DFT results

Crystal & Space group & Case & measured & Functional & Remark & Result \\
\hline
GdAuO3 & Pbcm & - & - & r2SCAN & - & volumetric mass density 9.70 g/cm^3; energy relative to competing phases -27 meV/atom; cohesive energy (E$_{coh}$) 5.23 eV per atom \\
monoclinic V$_3$Cu$_2$AgSr$_2$O$_{12}$ & C2/c & - & - & r²SCAN+U & - & largest local moment 0.73 μB; spontaneous magnetization 0.00 T; energy change from FM to the most stable non-FM ordering -7 meV per magnetic atom \\
ZrNb9 & P4/m & (101) surface & - & r2SCAN & - & E$_{vac}$ − E$_F$ 3.7 eV \\
monoclinic Ga$_2$InRu & P2$_1$/c & - & - & r²SCAN+rVV10 & - & volumetric mass density 7.78 g/cm^3; energy relative to competing phases 14 meV/atom; cohesive energy (E$_{coh}$) 4.18 eV per atom \\
β-silver iodide & P6$_3$mc & - & AgI (P63mc): highest zone-centre phonon 112 cm⁻¹ (nanostructure, Raman scattering) & r2SCAN & without LO-TO splitting & highest optical phonon frequency at Γ 116 cm-1 \\
rhombohedral GaAuK$_2$ & R3m & - & - & r²SCAN+rVV10 & - & modulus of rigidity (G) 3 GPa; Young's modulus 8 GPa \\
chalcopyrite BeCN$_2$ & - & - & - & MPB, on r²SCAN with the gap of HSE06 & - & lower wavelength bound of a waveguide's anomalous-dispersion regime 412 nm \\
cubic VNb$_7$C$_8$ & Fm$\bar{3}$m & - & - & r2SCAN & - & mean atomic volume 11 Å³ per atom \\